{"formula": "monoclinic BaO6Br2", "sg": "C2/c", "expt.": "volume = 17.99 Å³/atom (diffraction)", "xc": "GGA-PBEsol", "volume [Å3/atom]": 17.8}
{"formula": "trigonal MoV2CrN4", "sg": "P-3m1", "case": "+2% (0001) biaxial strain", "xc": "r²SCAN", "volume [Å3/atom]": 9.1}
{"formula": "trigonal Ni12Ta2Si7", "sg": "P-3", "xc": "r2SCAN+rVV10", "volume [Å3/atom]": 11.7}
{"formula": "cubic Mn2Sc", "sg": "Fd-3m", "xc": "GGA-PBEsol", "remark": "without LO-TO splitting", "top zone-centre optical mode [cm⁻¹]": 335}
{"formula": "In2MoWN6", "sg": "R3", "xc": "DD-r2SCANH", "threshold energy for strong absorption (10 per micrometer) [eV]": 2.683, "reflectance R at λ = 589 nm [%]": 31.91, "589 nm refractive index": 3.596, "extinction coefficient k at 589 nm": 0.000, "193 nm refractive index": 2.037, "extinction coefficient k at 193 nm": 1.442}
{"formula": "monoclinic CdAu4Hf", "sg": "C2/m", "xc": "GGA-PBEsol", "Debye temperature from elastic constants [K]": 197.9}
{"formula": "monoclinic Al5N3As2", "sg": "C2", "xc": "GGA-PBEsol", "remark": "doubtful", "static dielectric constant ε0": 13.2}
{"formula": "triclinic C10H12O8", "sg": "P-1", "case": "at p = 1.5 GPa", "xc": "MGGAC", "remark": "doubtful", "electron effective mass m* [m_0]": 5.03}